| Formula | Symmetry | System | Method | Remark | ε(0) | observed |
|---|---|---|---|---|---|---|
| Ge2N2O | Cmc21 | - | DFT-PBE | - | 7.8 | - |
| SiO2 | C2/c | -3% uniaxial strain along [010] | DFT-PBEsol | - | 4.2 | unstrained SiO2 (phase not stated): static permittivity 3.9 |
| rutile GeO2 | P42/mnm | +0.5% biaxial strain in the (001) plane | DFT-PBE | doubtful | 15.8 | unstrained GeO2 (P42/mnm): static permittivity 14.5 (single crystal, in the basal plane, infrared reflectance) |
| ordered Sc0.5In0.5N | R-3m | at 2 GPa | DFT-r2SCAN | - | 38.1 | - |